Calculated properties

Crystal & Symmetry & measured & Functional & Volume [Å³ per atom] \\
\hline
Ca2 Cr1 O6 Os1 & P2$_{1}$/c & - & r2SCAN+U & 11.2 \\
Be4 N4 Si1 & I2$_{1}$3 & - & r²SCAN & 7.5 \\
Ca1 O3 Zr1 & R-3 & Ca1 O3 Zr1 (Pm-3m): volume = 12.99 Å³/atom (diffraction) & HSE & 13.6 \\
Bi1 Hg1 I1 O2 & P4mm & - & r2SCAN+rVV10 & 23.2 \\
ordered Rb$_{0.5}$Li$_{0.5}$F & Fd-3m & Rb0.5Li0.5F (C2/c): volume = 15.92 Å³/atom (diffraction) & GGA-PBE & 17.6 \\
K2SrHfO4 & P2/c & - & r²SCAN & 16.1 \\
N3 Sr3 V1 & Cmcm & - & r²SCAN & 18.7 \\
Bi1 K1 Mg1 & P4/nmm & - & HSEsol & 32.8 \\
W5Mn2B13 & P-6m2 & - & r²SCAN & 9.3 \\
Fe2 Se3 & Cmcm & - & r²SCAN & 25.5 \\
Ge1 Sc1 Ti1 & Pnma & - & GGA-PBEsol & 18.0 \\
C3 Ta1 U2 & P-6m2 & - & r²SCAN & 13.4 \\